revTPSS run on MgCoAl4O8 [F-43m] finished: average electron effective mass = 3.28 m_0
DFT (r2SCAN) run on LaTa2Fe3 [P4/mmm], spin-polarized, FM finished: DOS within ~0.4 eV of EF = 0.796 states/eV per atom, spin polarization near EF = -14.63 %, largest local spin magnetic moment μ_spin = 1.118 Bohr magnetons
DFT-PBEsol run on MoReGaC [P-3m1] finished: formation energy from the elements = 0.07 eV/atom
BLYP run on CoAu2AgIn2 [R3m] finished: DOS within ~0.2 eV of EF = 0.931 states/eV per atom, spin polarization near EF = -56.09 %, largest local spin magnetic moment μ_spin = 1.804 Bohr magnetons
MACE-MPA-0 (machine-learned potential) run on Mg2Pb3S3Se2 [Imm2], P = 2 GPa finished: mean atomic volume = 24.0 Å³ per atom
DFT (LDA) run on C10H10Cl4N2Pt [C2/m], P = 1 GPa finished: calculated bandgap energy = 0.62 eV
DFT (r2SCAN) run on B1 CdO finished: mean atomic volume = 13.2 Å³ per atom [measured: volume 12.95 Å³/atom (diffraction)]
DFT-PBEsol run on KLuS2 [P63/mmc] finished: C13 = 24.79 GPa, C33 = 87.09 GPa, C44 = 28.41 GPa, isotropic Poisson ratio (VRH) = 0.234, longitudinal wave velocity of the polycrystalline aggregate = 4.337 km s⁻¹, aggregate shear-wave velocity VS = 2.557 km s⁻¹